DFT results

[hybrid DFT (HSE06)] ZrSnS4 (P2/m), sheet, 2 layers: calculated minimum vertical band gap = 1.765 eV
[r2SCAN+D3(BJ)] rhombohedral BiI₃ (#148): electron effective mass = 0.58 m_0
[PET-MAD-S 1.6 (machine-learned potential)] BiYO₃ (bismuth yttrium oxide) (#156): cell volume per atom = 14 Å^3/atom
[hybrid DFT (HSE06)] WMoS₄ (tungsten molybdenum sulfide) (#164), Re on the Mo site, 1 of 8 replaced (remark: doubtful): calculated widest DOS gap near the Fermi level EF = 0.531 eV, total spin magnetic moment of the cell = 1 Bohr magnetons, maximum local spin moment = 0.327 Bohr magnetons [expt.: undoped WMoS4 (alloy, P63/mmc): band gap = 1.4 eV (photoluminescence at ambient conditions)]
[DFT (PBE)] BaAgO₂ (barium silver oxide) (#63), (001) surface, film thickness 6.6 Å: D(E) averaged from about 0.2 eV below to about 0.2 eV above EF = 0.430 states/eV per atom
[DFT (PBEsol)] (112̄0)-oriented GeSiCSn surface (#160), film thickness 7.5 Å: VBM depth below vacuum = 4.5 eV
[DFT (r2SCAN)] Zr₃Ge₃N₈ (#5), Ga on the Ge site (site 2 of 2), 1 of 6 replaced: lattice parameter along the a axis = 9.724 Å, b-axis lattice constant = 7.529 Å, lattice constant c = 6.764 Å, average distance from the dopant site to its 4 nearest neighbors = 2.019 Å, ΔV_atom/V_atom = 0.802 %
[DFT-LDA] ScGeSbTe₄ (#160), neutral Te-site vacancy (next to 3 Sb and 3 Sc), 28-atom supercell (remark: doubtful): D(E) averaged from about 0.4 eV below to about 0.4 eV above EF = 0.317 states/eV per atom
[DFT-LDA] alpha-GeS, two-dimensional (2D) nanosheet, 1-layer: E_vac − E_CBM = 3.7 eV [expt.: GeS (Pnma): electron affinity = 4.11 eV (photoemission ionisation energy minus band gap)]
[optB88-vdW] In2Al3P2As3 (R3m), neutral In-on-As antisite (site 1 of 3), 30-atom cell, from the pure elements (remark: doubtful: it includes the strain energy of another functional's geometry): formation enthalpy = 2.5 eV
[r2SCAN+D3(BJ)] ZrSn₃Se₈ (zirconium tin selenide) (#164), two-dimensional (2D) nanosheet, 1-layer: electron effective mass = 0.31 m_0
[DFT (PBE)] ScAlN₂ (scandium aluminum nitride) (#156), (112̄0) surface, film thickness 8.3 Å: E_vac − E_CBM = 2.2 eV
[DFT (PBEsol)] (112̄0)-oriented WC-type MoP surface, film thickness 6.4 Å: work function Φ = 4.6 eV
[rev-vdW-DF2] Ta₅NbN₆ (tantalum niobium nitride) (#189), (101̄0) surface, film thickness 4.5 Å (remark: doubtful: it includes the strain energy of another functional's geometry): surface formation energy = 3.7 J m⁻²
[DFT (PBE)] Sc₂AlN₃ (scandium aluminum nitride) (#164), neutral Sc-site vacancy (site 1 of 3), 48-atom supercell: mean radial displacement of the defect's first coordination shell (positive outward) = 0.099 Å, maximum atomic displacement in the host lattice = 0.108 Å
[DFT (r2SCAN)] VPtSi (vanadium platinum silicide) (#216), neutral Si-site vacancy, 24-atom supercell (remark: doubtful): mean radial displacement of the defect's first coordination shell (positive outward) = 0.003 Å, maximum atomic displacement in the host lattice = 0.059 Å
[PET-OMat-S (machine-learned potential)] (111)-oriented Co surface (#225), film thickness 15.9 Å: surface formation energy = 2.1 J m⁻² [expt.: Co (Fm-3m): mean surface energy = 2.282 J/m² (high temperature, near melting point)]
[DFT (PBE)] zinc-blende SiGe (F-43m): cell volume per atom = 22 Å^3/atom
[HSE06@PBE] (010)-oriented orthorhombic ZnAs surface, film thickness 3.7 Å: VBM depth below vacuum = 5.1 eV
[DFT (r2SCAN)] Ti3CN2 (I4/mmm): formation energy from the elements = -1.7 eV/atom
[DFT (PBEsol)] In₄Ga₂P₃As₃ (#156), Se on the P site (site 2 of 3), 1 of 9 replaced: lattice parameter along the a axis = 4.156 Å, lattice constant c = 20.29 Å, average distance from the dopant site to its 4 nearest neighbors = 2.665 Å, ΔV_atom/V_atom = 1.341 %
[DFT (PBEsol)] (0001)-oriented intermetallic AuAg₃ surface (#194), film thickness 9.4 Å (remark: doubtful): D(E) averaged from about 0.2 eV below to about 0.2 eV above EF = 0.219 states/eV per atom
[hybrid DFT (HSE06)] cuprite (Cu₂O), (111) surface, film thickness 9.9 Å: VBM depth below vacuum = 5.8 eV [expt.: ionisation energy = 5.78 eV ((111) face, 90 K, 6 eV laser photoemission)]
[DFT (r2SCAN)] InGaP₂ (indium gallium phosphide) (#156) (remark: doubtful: it includes the strain energy of another functional's geometry): formation energy from the elements = -0.4 eV/atom